Calculated properties

DFT (r2SCAN) run on CoNi₂In₃ (P4/mmm, #123) finished: net moment = 0.2 μB/atom
MS1 run on FePdSe₄ (C2/m, #12), spins parallel finished: net moment = 0.2 μB/atom
rSCAN run on LiFeBr2I2 (C2), +1.5% biaxial strain in the (001) plane finished: net moment = 0.0 μB/atom
PBEsol+SOC run on K₃CeP₂S₈ (P2₁/c, #14) finished: net moment = 0.1 μB/atom
MS1 run on BaAg₂MnSe₄ (I222, #23), on the lattice of BaAg2MnS4 finished: net moment = 0.4 μB/atom
vdW-DF2 run on PbMn₂Cl₆ (P-31m, #162) finished: net moment = 1.1 μB/atom
hybrid DFT (HSE06) run on NbV2O6 (P42/mnm), on the lattice of NbMo2O6 finished: net moment = 0.3 μB/atom
optB88-vdW run on UCu2Si2 (P4/nmm), +3% biaxial strain in the (100) plane finished: net moment = 0.5 μB/atom; vs lab value: UCu2Si2 (I4/mmm): net moment = 0.35 μB/atom (at 2 K, by magnetisation measurements, on a single crystal)
CAM-B3LYP run on CsVAs₂O₇ (C2, #5), +4.5% biaxial strain in the (010) plane finished: net moment = 0.2 μB/atom
mTASK run on Mn₆ZnSnN₂ (P4/mmm, #123), +3% uniaxial strain along [100] finished: net moment = 2.5 μB/atom
HISS run on TaNi (Pm-3m, #221), on the lattice of TaCu finished: net moment = 0.5 μB/atom
DFT (r2SCAN) run on Fe₃Ni₇ (C2/m, #12), +3% biaxial strain in the (001) plane finished: net moment = 1.4 μB/atom; vs lab value: unstrained Fe0.3Ni0.7 (alloy, Fm-3m): saturation moment per atom = 1.26 μB (magnetisation)
DFT (LDA) run on Co₇Sn (Fm-3m, #225), +2.4% uniaxial strain along [110] finished: net moment = 1.1 μB/atom
DFT-PBEsol run on La₂MnPd₃P₄ (P-4m2, #115) (remark: not the ground state) finished: net moment = 0.3 μB/atom
HISS run on UCo₅Si₃ (P4/mmm, #123), +2.25% biaxial strain in the (001) plane finished: net moment = 1.0 μB/atom
DFT (r2SCAN) run on Mn₄Fe₈NiPt (C2, #5) (remark: doubtful: the result may owe much to the strain of another method's geometry) finished: net moment = 2.5 μB/atom